Formula & Space group & System & expt. & Theory & Remark & Volume [Å³ per atom] \\
\hline
Pt6TiSi2 & P-6 & -1% biaxial strain in the (0001) plane & - & DFT-PBE & - & 15.3 \\
zinc blende GaN & - & - & GaN (P63mc): volume 11.52 Å³/atom (diffraction) & DFT-PBE & - & 11.8 \\
MnBaSb2 & I-4m2 & P = 8 GPa & MnBaSb2 (I4/mmm) at ambient pressure: volume 31.22 Å³/atom (diffraction) & MACE-MPA-0 (machine-learned potential) & - & 26.3 \\
6R-TaSe2 & - & initially R3m, polymorph 2 & TaSe2 (P63/mmc): volume 21.67 Å³/atom (diffraction) & PBE+D3(BJ) & - & 20.9 \\
AlB7N8 & Imm2 & - & - & GFN1-xTB (tight binding) & doubtful: it relaxed to a cell whose proportions differ from the given one's by over 8% & 10.7 \\
ordered InSe0.5S0.5 & P-6m2 & - & - & r2SCAN+rVV10 & - & 27.9 \\
Si7C & Cm & - & - & DFT-PBEsol & - & 17.2 \\
Ni2Hf3Si3 & Cmcm & - & volume 15.35 Å³/atom (diffraction) & DFT (LDA) & - & 14.6 \\
K3As & Fm-3m & -1% biaxial strain in the (110) plane & unstrained K3As (P63/mmc): volume 36.99 Å³/atom (diffraction) & PET-OMat-S (machine-learned potential) & - & 33.9 \\
2H-GaSb & - & starting from the wurtzite structure & - & DFT-r2SCAN & - & 28.8 \\
hcp Pd & P63/mmc & - & Pd (Fm-3m): volume 14.71 Å³/atom (diffraction) & SevenNet-l3i5 (machine-learned potential) & - & 15.5 \\
GaInO3 & P6_3/mmc & +0.8% isotropic strain within the (0001) plane & unstrained GaInO3 (P63/mmc): volume 11.42 Å³/atom (diffraction) & DFT (LDA) & - & 11.3 \\